DFT results

crystal & symmetry & system & functional & remark & result & observed \\
\hline
ordered Ga$_{0.4}$Al$_{0.6}$ & R-3m & - & GGA-PBEsol & - & product of resistivity and electron mean free path along the c direction 4.903 10⁻¹⁶ Ω m² & - \\
TaPd$_2$Al & P4/mmm & - & r²SCAN & - & electronic DOS in a window of about ±0.4 eV centered on the Fermi energy 0.572 states/eV per atom; Γ-point frequency of the computational cell's topmost phonon branch 335.4 1/cm & - \\
WO$_2$ & Fm-3m & at a pressure of 10 GPa & PET-MAD-S 1.6 (machine-learned potential) & - & atomic volume 9.3 Å3/atom & WO2 (P21/c) at ambient pressure: volume = 11.09 Å³/atom (diffraction) \\
RuCuSn & P4/nmm & - & r²SCAN & - & electronic DOS in a window of about ±0.2 eV centered on the Fermi energy 0.709 states/eV per atom & - \\
In$_2$Bi$_2$S$_5$ & P-3m1 & - & HSE06+D3(BJ) & - & atomic volume 23.1 Å3/atom & - \\
In3GaAl2P6 & Pmm2 & - & mBEEF & - & hole conductivity effective mass (directional harmonic mean) 0.271 m₀ & - \\
CaIn$_2$PbBr$_6$ & R3 & - & HSE & - & calculated E$_g$ 3.84 eV & - \\
ordered Sn$_{0.5}$Ge$_{0.5}$Se$_2$ & C2 & -2% uniaxial deformation along [100] & HSE & - & lattice parameter c 10.03 Å; density 4.575 g/cm³; average nearest-neighbor distance 2.393 Å; shortest center-to-vertex distance in the Ge coordination polyhedron 2.362 Å; distance from Ge to its farthest first-shell neighbor 2.363 Å; mean transverse normal strain 0.468 % & - \\
cubic Mg$_2$Si & - & +1% equibiaxial strain in (111) & r²SCAN & - & E$_{strain}$ 1.827 meV per atom; average in-plane normal stress (+ tensile, − compressive) 1.361 GPa & - \\
ordered InPSTe$_{0.5}$Se$_{2.5}$ & P1 & - & DFT-LDA & doubtful: it includes the strain energy of another functional's geometry & formation energy referenced to the P1 phases of InPSSe$_3$ and InPSTe$_3$ 7.251 meV per atom & - \\
ZrSn2N4 & R3m & - & GGA-PBEsol & - & lowest zone-centre optic mode frequency (negative when imaginary) 84.78 1/cm & - \\
ZrSc$_2$Pt$_3$Pd$_3$In$_3$ & Imm2 & - & r²SCAN & - & electronic DOS in a window of about ±0.4 eV centered on the Fermi energy 0.486 states/eV per atom; Γ-point frequency of the computational cell's topmost phonon branch 223.4 1/cm & - \\
Bi$_2$OS$_2$ & P4/nmm & - & PET-OMat-S+D3(BJ) (machine-learned potential) & - & lowest zone-centre optic mode frequency (negative when imaginary) 25.09 1/cm & - \\
Hf$_2$TiTaN & P4/mmm & - & MS-PBEl & - & calculated E$_g$ 0.00 eV & - \\
tetragonal PbTiO$_3$ & P4mm & +1% uniaxial deformation along [100] & r²SCAN & - & lowest zone-centre optic mode frequency (negative when imaginary) 97.50 1/cm & - \\
Sr$_4$Al$_6$O$_{12}$Te & I-43m & - & HSE & - & formation energy per atom -3.09 eV atom⁻¹ & - \\
Cs$_2$Pd$_3$Se$_4$ & Fmmm & - & r²SCAN & - & Γ-point frequency of the computational cell's topmost phonon branch 244.5 1/cm & - \\
MnPd2PtO6 & Cmmm & - & r²SCAN & - & calculated E$_g$ 0.00 eV & - \\
Sr$_2$AlVO$_6$ & Fm-3m & - & HLE16 & - & calculated E$_g$ 1.19 eV & - \\
Pb4S2SeTe & I-42m & - & HSE & - & formation energy per atom -0.33 eV atom⁻¹ & - \\
C49 HfSi$_2$ & Cmcm & - & SOGGA & without LO-TO splitting & highest Γ-point phonon frequency 453 1/cm & - \\
MnP-type VS & - & (001) plane strained biaxially by +1%, remaining dimensions unchanged & r²SCAN & - & electronic DOS in a window of about ±0.2 eV centered on the Fermi energy 0.903 states/eV per atom; E$_{strain}$ 2.887 meV per atom; average in-plane normal stress (+ tensile, − compressive) 2.926 GPa & - \\
ordered HgTe$_{0.5}$Se$_{0.5}$ & P-4m2 & - & r²SCAN & - & atomic volume 32.5 Å3/atom & - \\
MgNi2In & P63/mmc & - & GGA-PBEsol & - & θ$_D$ from elastic constants 349.7 K & - \\
FrRbLuInI$_6$ & F-43m & - & LDA (VWN) & doubtful: it includes the strain energy of another functional's geometry & formation energy referenced to the Fm-3m phases of Fr$_2$LuInI$_6$ and Rb$_2$LuInI$_6$ 0.009 meV per atom & - \\
AgCuAl$_2$ & Cmme & - & GGA-PBEsol & without LO-TO splitting & highest Γ-point phonon frequency 316 1/cm & - \\
CaO$_2$ & Pa-3 & - & HSE & without LO-TO splitting & highest Γ-point phonon frequency 955 1/cm & - \\
BeHg$_3$Se$_2$Te$_2$ & Cmm2 & - & GGA-PBEsol & without LO-TO splitting & highest Γ-point phonon frequency 456 1/cm & - \\
GdAlO$_3$ & R-3c & - & MACE-MPA-0 (machine-learned potential) & without LO-TO splitting & highest Γ-point phonon frequency 740 1/cm & - \\
CaCo$_2$P$_2$ & I4/mmm & - & r²SCAN & - & lowest zone-centre optic mode frequency (negative when imaginary) 199.1 1/cm & - \\
YZnNiPb2 & I-4m2 & - & r²SCAN & - & density 9.398 g/cm³; average nearest-neighbor distance 2.785 Å; a-axis length 4.307 Å; lattice parameter c 11.95 Å; mean distance d$_{avg}$ of the 5 nearest atoms from the Pb site 2.696 Å & - \\
LaSc$_2$NO$_2$ & P-3m1 & - & GGA-PBEsol & - & stiffness matrix element C33 311.6 GPa; stiffness matrix element C44 129.7 GPa; Drude plasma energy ħω_p averaged over directions 4.243 eV; Drude plasma frequency for light polarized in the basal plane 4.570 eV; c-axis Drude plasma frequency 3.498 eV; (ρλ)_avg over directions 18.85 10⁻¹⁶ Ω m² & - \\